DFT results

TiPtSi (F-43m), at 8 GPa
functional: SCAN+rVV10
mean atomic volume: 16 Å³/atom

tetragonal AlGa2NP2 (I-4m2), +1.5% strain applied along the [001] axis
functional: DFT-PBEsol
mean atomic volume: 17 Å³/atom

monoclinic MgCdGe2Bi2As2 (C2)
functional: DFT-PBEsol
mean atomic volume: 29 Å³/atom

Fr4Na4Te3Se (I4mm), +1% uniaxial strain along [110]
functional: HISS
mean atomic volume: 40 Å³/atom

trigonal BiSrAsO6 (P312), +2.4% (0001) biaxial strain
functional: DFT-r2SCAN
mean atomic volume: 15 Å³/atom

tetragonal Ru4NbTaTi2 (P4/mmm)
functional: MACE-MPA-0 (machine-learned potential)
mean atomic volume: 15 Å³/atom

monoclinic Cu2FeCa3O6 (C2/m)
functional: DFT-r2SCAN
mean atomic volume: 12 Å³/atom

chalcopyrite copper gallium sulfide
functional: DFT-r2SCAN
mean atomic volume: 19 Å³/atom
lab value: volume 18.72 Å³/atom (diffraction)

orthorhombic Co2Mo (Cmcm), under 20 GPa
functional: r²SCAN+rVV10+SOC
mean atomic volume: 11 Å³/atom

tetragonal AlInCu2Se4 (I-42m)
functional: PBE0
mean atomic volume: 23 Å³/atom

CaSnF6 (Fm-3m), at 4 GPa
functional: SevenNet-l3i5 (machine-learned potential)
mean atomic volume: 18 Å³/atom

hexagonal scandium monosulfide (P-6m2)
functional: DFT-r2SCAN
mean atomic volume: 18 Å³/atom
lab value: ScS (Fm-3m): volume 17.23 Å³/atom (diffraction)

tetragonal Si2C3 (I-4m2), under 10 GPa
functional: MEAM (force field)
mean atomic volume: 9 Å³/atom

tetragonal In2NiCo (P4/mmm)
functional: DFT-HSE06
remark: doubtful: the cell isn't fully relaxed
mean atomic volume: 16 Å³/atom

hexagonal In2RuZr6 (P-62m)
functional: SevenNet-l3i5 (machine-learned potential)
mean atomic volume: 22 Å³/atom

monoclinic AuNa4I2Cl (P2/m)
functional: r²SCAN+D3(BJ)-ATM+SOC
mean atomic volume: 28 Å³/atom

tetragonal Ga3BaSi (I4mm)
functional: DFT-r2SCAN
mean atomic volume: 22 Å³/atom

cubic InNbTi2 (Fm-3m)
functional: PET-OMat-S (machine-learned potential)
mean atomic volume: 18 Å³/atom

tetragonal Sr5Se4Te (I4/m)
functional: PET-OMat-S+D3(BJ) (machine-learned potential)
mean atomic volume: 31 Å³/atom

triclinic Ga3InSe4I4 (P1)
functional: r²SCAN+D3(BJ)
mean atomic volume: 33 Å³/atom

monoclinic NbAsP (C2/m)
functional: r²SCAN0
mean atomic volume: 17 Å³/atom

tetragonal Cu4As (I4/m)
functional: DFT-r2SCAN
mean atomic volume: 13 Å³/atom

CaCu4P2 (R-3m)
functional: DFT-PBEsol
mean atomic volume: 14 Å³/atom

tetragonal Si7C (P-4m2), +0.5% (001) biaxial strain
functional: GFN1-xTB (tight binding)
mean atomic volume: 19 Å³/atom